Calculated properties

wurtzite copper(I) iodide
functional: PET-OMAD-S (machine-learned potential)
Voigt–Reuss–Hill shear modulus: 15.49 GPa
Hill-averaged Young's modulus: 42.00 GPa
C11: 68.89 GPa
C12: 39.16 GPa
C13: 34.52 GPa
C33: 82.76 GPa

hcp Cd (P63/mmc)
functional: MACE-MPA-0 (machine-learned potential)
Voigt–Reuss–Hill shear modulus: 6.83 GPa
Hill-averaged Young's modulus: 19.20 GPa
C11: 72.74 GPa
C12: 43.44 GPa
C13: 25.68 GPa
C33: 27.18 GPa
experiment: shear modulus 24.1 GPa, Young's modulus 62.3 GPa (hexagonal close-packed), C11 115.8 GPa (single crystal, 298 K), C12 39.8 GPa (hcp, single crystal), C13 40 GPa (single crystal), C33 51.3 GPa (hexagonal, single crystal, 293 K, ultrasonic)

InGaAlP3 (P3m1)
functional: GFN1-xTB (tight binding)
Voigt–Reuss–Hill shear modulus: 33.18 GPa
Hill-averaged Young's modulus: 86.08 GPa
C11: 118.5 GPa
C12: 47.23 GPa
C13: 42.54 GPa
C33: 134.7 GPa

cubic AsCa3Cl3 (Pm-3m, cubic)
functional: DFT-LDA
Voigt–Reuss–Hill shear modulus: 29.80 GPa
Hill-averaged Young's modulus: 73.79 GPa
C11: 114.6 GPa
C12: 13.11 GPa
C44: 20.56 GPa

tungsten
functional: PET-OMAD-S (machine-learned potential)
Voigt–Reuss–Hill shear modulus: 118.9 GPa
Hill-averaged Young's modulus: 314.4 GPa
C11: 439.1 GPa
C12: 222.5 GPa
C44: 126.5 GPa
Poisson's ratio (Hill): 0.322
experiment: shear modulus 160 GPa (bcc, polycrystal), Young's modulus 407 GPa (wire), C11 522.39 GPa (cubic, single crystal, 297 K), C12 198 GPa (bcc, single crystal, 298 K), C44 160.83 GPa (cubic, single crystal, 297 K), Poisson's ratio 0.28 (bulk)

ScPb3Se4 (Pm-3m)
functional: GGA-PBEsol
Voigt–Reuss–Hill shear modulus: 24.08 GPa
Hill-averaged Young's modulus: 63.51 GPa
Γ-point frequency of the computational cell's topmost phonon branch: 130.1 cm^-1
Poisson's ratio (Hill): 0.319
v_L (polycrystal): 3.433 km/s
transverse elastic wave velocity in the polycrystal: 1.772 km/s

NaCl-type strontium oxide, pressure: 6 GPa
functional: PET-OMAD-S (machine-learned potential)
Voigt–Reuss–Hill shear modulus: 63.50 GPa
Hill-averaged Young's modulus: 162.2 GPa
C11: 240.2 GPa
C12: 62.21 GPa
C44: 50.51 GPa
Poisson's ratio (Hill): 0.278
experiment: SrO (Fm-3m) at ambient pressure: shear modulus 58.7 GPa, C11 173 GPa, C44 59.5 GPa (single crystal, 200 K), Poisson's ratio 0.235 (isotropic average of measured elastic constants); SrO (cubic, Fm-3m) at ambient pressure: Young's modulus 143 GPa (polycrystal, 293 K, isotropic average from single-crystal data), C12 43.5 GPa (single crystal, 300 K)

2H-aluminum phosphide
functional: PET-OMAD-S (machine-learned potential)
Voigt–Reuss–Hill shear modulus: 40.24 GPa
Hill-averaged Young's modulus: 103.8 GPa
C11: 140.9 GPa
C12: 60.21 GPa
C13: 44.19 GPa
C33: 161.5 GPa

BaCd2As2 (C2/m)
functional: PET-OMAD-S (machine-learned potential)
Voigt–Reuss–Hill shear modulus: 26.02 GPa
Hill-averaged Young's modulus: 65.90 GPa
Poisson's ratio (Hill): 0.266
v_L (polycrystal): 3.586 km/s
transverse elastic wave velocity in the polycrystal: 2.024 km/s
Debye temperature derived from elastic moduli: 224.1 K

trigonal CuLuS2 (P3m1, trigonal)
functional: GGA-PBEsol
Voigt–Reuss–Hill shear modulus: 38.82 GPa
Hill-averaged Young's modulus: 101.7 GPa
C11: 155.5 GPa
C12: 57.09 GPa
C13: 54.17 GPa

AgCuSn (R3m)
functional: PET-MAD-S 1.6 (machine-learned potential)
Voigt–Reuss–Hill shear modulus: 24.83 GPa
Hill-averaged Young's modulus: 67.76 GPa
C11: 102.8 GPa
C12: 64.50 GPa
C13: 70.09 GPa
C33: 149.3 GPa

AlPSe4 (I-4)
functional: PET-OMat-S (machine-learned potential)
Voigt–Reuss–Hill shear modulus: 9.68 GPa
Hill-averaged Young's modulus: 24.00 GPa
C11: 28.39 GPa
C12: 0.57 GPa
C13: 15.46 GPa
C33: 27.09 GPa

trigonal GaInP2 (P3m1, trigonal)
functional: GGA-PBEsol
Voigt–Reuss–Hill shear modulus: 39.37 GPa
Hill-averaged Young's modulus: 100.1 GPa
C11: 127.0 GPa
C12: 48.50 GPa
C13: 36.95 GPa

cubic antiperovskite NSbSr3, +0.8% equibiaxial strain in (111)
functional: GGA-PBEsol
Voigt–Reuss–Hill shear modulus: 40.41 GPa
Hill-averaged Young's modulus: 94.62 GPa
energy relative to the unstrained structure: 1.155 meV/atom
average in-plane normal stress (+ tensile, − compressive): 0.896 GPa
Poisson's ratio (Hill): 0.171

tetragonal AgCuI2 (P-4m2, tetragonal)
functional: GGA-PBEsol
Voigt–Reuss–Hill shear modulus: 10.23 GPa
Hill-averaged Young's modulus: 28.34 GPa
Γ-point frequency of the computational cell's topmost phonon branch: 144.1 cm^-1
Poisson's ratio (Hill): 0.385
v_L (polycrystal): 3.028 km/s
transverse elastic wave velocity in the polycrystal: 1.311 km/s

hexagonal CuIn2Ni3 (P-6m2, hexagonal)
functional: MACE-MPA-0 (machine-learned potential)
Voigt–Reuss–Hill shear modulus: 42.89 GPa
Hill-averaged Young's modulus: 111.9 GPa
C11: 165.8 GPa
C12: 78.44 GPa
C13: 49.51 GPa
C33: 173.6 GPa

rhombohedral MgSc (R-3m, rhombohedral)
functional: PET-OMAD-S (machine-learned potential)
Voigt–Reuss–Hill shear modulus: 23.13 GPa
Hill-averaged Young's modulus: 59.61 GPa
Γ-point frequency of the computational cell's topmost phonon branch: 257.6 cm^-1
Poisson's ratio (Hill): 0.289
v_L (polycrystal): 5.532 km/s
transverse elastic wave velocity in the polycrystal: 3.015 km/s

InGa3P4 (P-4m2)
functional: PET-OMAD-S (machine-learned potential)
Voigt–Reuss–Hill shear modulus: 38.36 GPa
Hill-averaged Young's modulus: 98.15 GPa
C11: 133.4 GPa
C12: 30.98 GPa
C13: 57.11 GPa
C33: 109.5 GPa

antiperovskite OPbSr3
functional: PET-OMAD-S (machine-learned potential)
Voigt–Reuss–Hill shear modulus: 36.41 GPa
Hill-averaged Young's modulus: 85.45 GPa
C11: 85.96 GPa
C12: 22.44 GPa
C44: 39.88 GPa
Poisson's ratio (Hill): 0.173

B2 ReTi
functional: PET-OMAD-S (machine-learned potential)
Voigt–Reuss–Hill shear modulus: 72.30 GPa
Hill-averaged Young's modulus: 195.6 GPa
C11: 326.4 GPa
C12: 168.3 GPa
C44: 68.14 GPa
Poisson's ratio (Hill): 0.352

cubic As3In4Sb (P-43m, cubic)
functional: GGA-PBEsol
Voigt–Reuss–Hill shear modulus: 23.61 GPa
Hill-averaged Young's modulus: 61.42 GPa
Γ-point frequency of the computational cell's topmost phonon branch: 200.9 cm^-1
InAs–InSb mixing energy (F-43m endmembers as reference): 17.14 meV/atom
Poisson's ratio (Hill): 0.301
Vickers hardness (empirical model): 3.565 GPa

zinc-blende cadmium sulfide, +2.25% equibiaxial strain in (110)
functional: GGA-PBEsol
Voigt–Reuss–Hill shear modulus: 18.36 GPa
Hill-averaged Young's modulus: 49.55 GPa
energy relative to the unstrained structure: 6.728 meV/atom
average in-plane normal stress (+ tensile, − compressive): 2.026 GPa
Poisson's ratio (Hill): 0.349
experiment: unstrained CdS (P63mc): Young's modulus 45 GPa, Poisson's ratio 0.364 (isotropic average of measured elastic constants); unstrained CdS (hexagonal, P63mc): shear modulus 15 GPa (polycrystal, 293 K)

cubic Pt2Sc (Fd-3m, cubic)
functional: PET-OMAD-S (machine-learned potential)
Voigt–Reuss–Hill shear modulus: 88.46 GPa
Hill-averaged Young's modulus: 229.3 GPa
C11: 270.5 GPa
C12: 145.7 GPa
C44: 111.8 GPa
Poisson's ratio (Hill): 0.296

tetragonal AlB2PSb2 (I-4m2, tetragonal)
functional: PET-OMat-S (machine-learned potential)
Voigt–Reuss–Hill shear modulus: 40.26 GPa
Hill-averaged Young's modulus: 104.4 GPa
C11: 126.6 GPa
C12: 53.05 GPa
C13: 65.79 GPa
C33: 154.3 GPa